TiMoGe2Si2 (space group Amm2) was studied in DFT-PBEsol (remark: without LO-TO splitting), where its highest zone-center phonon frequency equals 339 cm⁻¹.

1T-PdTe2 (uniaxial [11-20] strain of +1%) was studied in DFT-HSE06 (remark: without LO-TO splitting), where its highest zone-center phonon frequency equals 187 cm⁻¹.

Within EAM (force field), D022 TaNi3 (space group I4/mmm) (-3.6% biaxial strain in the (001) plane) (remark: without LO-TO splitting) is found to have a highest zone-center phonon frequency of 304 cm⁻¹.

Within DFT-PBEsol, PtPdNi4 (space group F-43m, No. 216) (remark: without LO-TO splitting) is found to have a highest zone-center phonon frequency of 411 cm⁻¹.

Pd2PtIn3 (space group P-3m1, No. 164) was studied in BEEF-vdW (remark: without LO-TO splitting), where its highest zone-center phonon frequency equals 140 cm⁻¹.

Within BLYP, Mg2GeO4 (space group Fd-3m, No. 227) (uniaxial [001] strain of -3%) (remark: without LO-TO splitting) is found to have a highest zone-center phonon frequency of 712 cm⁻¹. In experiments on unstrained Mg2GeO4 (Fd-3m), the highest zone-centre phonon is 777 cm⁻¹ (powder, Raman).

Ca2RhPt3 (space group R-3m, No. 166) was studied in DFT-HSE06 (remark: without LO-TO splitting), where its highest zone-center phonon frequency equals 236 cm⁻¹.

Within SevenNet-0 (machine-learned potential), Cu2SnTe3 (space group Imm2) (remark: without LO-TO splitting) is found to have a highest zone-center phonon frequency of 167 cm⁻¹.

InGa2Al2P5 (space group I-4m2, No. 119) was studied in DFT-PBEsol (remark: without LO-TO splitting), where its highest zone-center phonon frequency equals 446 cm⁻¹.

L12 PtNi3 (space group Pm-3m, No. 221) ((001) biaxial strain, ε∥ = +1.5%, ε⊥ = 0) was studied in MEAM (force field) (remark: without LO-TO splitting), where its highest zone-center phonon frequency equals 262 cm⁻¹.

Within PET-OMat-S+D3(BJ) (machine-learned potential), In3GaSe3S (space group R3m, No. 160) (pressurized to 1 GPa) (remark: without LO-TO splitting) is found to have a highest zone-center phonon frequency of 270 cm⁻¹.

Within DFT-PBEsol, Na2SnGeCl6 (space group R3, No. 146) (remark: without LO-TO splitting) is found to have a highest zone-center phonon frequency of 267 cm⁻¹.

Ti5Ge (space group Cmmm, No. 65) was studied in DFT-PBEsol (remark: without LO-TO splitting), where its highest zone-center phonon frequency equals 283 cm⁻¹.

HgZnS2 (space group I-42d) (at 4.5 GPa) was studied in HISS (remark: without LO-TO splitting), where its highest zone-center phonon frequency equals 356 cm⁻¹.

LuScB2O6 (space group R-3, No. 148) (uniaxial [0001] strain of -0.5%) was studied in DFT-r2SCAN (remark: without LO-TO splitting), where its highest zone-center phonon frequency equals 1242 cm⁻¹.

Within optPBE-vdW, Pb2CdSnTe4 (space group P4mm, No. 99) (remark: without LO-TO splitting) is found to have a highest zone-center phonon frequency of 111 cm⁻¹.

Within DFT-PBEsol, ZrAg2Ga (space group I4/mmm, No. 139) (remark: without LO-TO splitting) is found to have a highest zone-center phonon frequency of 195 cm⁻¹.

Within DFT-HSE06, Ca3Cd (space group Pm-3m, No. 221) (remark: without LO-TO splitting) is found to have a highest zone-center phonon frequency of 204 cm⁻¹.

Within MACE-MPA-0 (machine-learned potential), TaAgGa2 (space group P4/mmm, No. 123) (remark: without LO-TO splitting) is found to have a highest zone-center phonon frequency of 181 cm⁻¹.

CdHg2ZnTeS3 (space group Amm2) was studied in DFT-PBEsol (remark: without LO-TO splitting), where its highest zone-center phonon frequency equals 286 cm⁻¹.

SiBr4 (space group I-42m, No. 121) was studied in DFT (LDA) (remark: without LO-TO splitting), where its highest zone-center phonon frequency equals 468 cm⁻¹.

Within DFT-r2SCAN, Mn3Ir (space group Pm-3n) (remark: not the ground state; without LO-TO splitting) is found to have a highest zone-center phonon frequency of 373 cm⁻¹.

Ti3Pt2Al (space group P4/mmm) was studied in DFT-r2SCAN (remark: without LO-TO splitting), where its highest zone-center phonon frequency equals 327 cm⁻¹.

Within DFT-PBEsol, Ga3Al2N2P3 (space group R3m, No. 160) (remark: doubtful: differences from other cells or methods may come from unequal k-meshes, smearings or other settings; without LO-TO splitting) is found to have a highest zone-center phonon frequency of 677 cm⁻¹.

Within DFT-r2SCAN, Ba2CdWO6 (space group I4/m, No. 87) (pressurized to 2 GPa) (remark: without LO-TO splitting) is found to have a highest zone-center phonon frequency of 843 cm⁻¹. As measured, Ba2CdWO6 (Fm-3m) at ambient pressure has a highest zone-centre phonon of 845 cm⁻¹ (powder, Raman).

HfSiSe4 (space group I4_1/amd, No. 141) was studied in r2SCAN+D3(BJ) (remark: without LO-TO splitting), where its highest zone-center phonon frequency equals 479 cm⁻¹.

NiSiO3 (space group R-3, No. 148) was studied in DFT-r2SCAN (remark: without LO-TO splitting), where its highest zone-center phonon frequency equals 790 cm⁻¹.

Within DFT-PBEsol, Ag2ZnSnS4 (space group Pc) (remark: without LO-TO splitting) is found to have a highest zone-center phonon frequency of 342 cm⁻¹.

Mo3SSe5 (space group P3m1, No. 156) was studied in rVV10 (remark: without LO-TO splitting), where its highest zone-center phonon frequency equals 352 cm⁻¹.

Within DFT-PBEsol, Zr2Ti2CoIrSi4 (space group C222) (remark: without LO-TO splitting) is found to have a highest zone-center phonon frequency of 527 cm⁻¹.

Within EAM (force field), TiCuAl6 (space group P4/mmm, No. 123) (remark: without LO-TO splitting) is found to have a highest zone-center phonon frequency of 294 cm⁻¹.

Within SevenNet-0 (machine-learned potential), NaNbF6 (space group Fm-3m, No. 225) (remark: without LO-TO splitting) is found to have a highest zone-center phonon frequency of 653 cm⁻¹.